Calculated properties

## ZnPb(110) slab (Pm-3m), slab thickness = 15.5 Å
WC results
calculated electronic band gap: 0.00 eV

## rutile SnO2(100) slab (P42/mnm), slab thickness = 4.8 Å
HSE06@PBE results
calculated electronic band gap: 3.26 eV
expt.: SnO2 (P42/mnm): band gap 3.6 eV (n-type)

## Sn7ZnO8 (Cm), two-dimensional crystal, 1 monolayer
HSE06@PBE results
calculated electronic band gap: 3.55 eV

## InAl2N3 (Cm)
PBEsol results
calculated electronic band gap: 1.62 eV

## 1T-HfS2
HSE06 results
calculated electronic band gap: 1.67 eV
expt.: band gap 2.0 eV (1T layered)

## Ga4TeSe3 (Cm), two-dimensional crystal, layer count 2
PBE0@PBE results
calculated electronic band gap: 2.66 eV

## CaN2, slab cut parallel to the (100) plane, about 9 Å thick, with magnesium in place of the outermost calcium
PBE+D3 results
calculated electronic band gap: 0.00 eV

## InGa3Se4 (Cm), sheet, 2 layers
HSE06@PBE results
calculated electronic band gap: 1.95 eV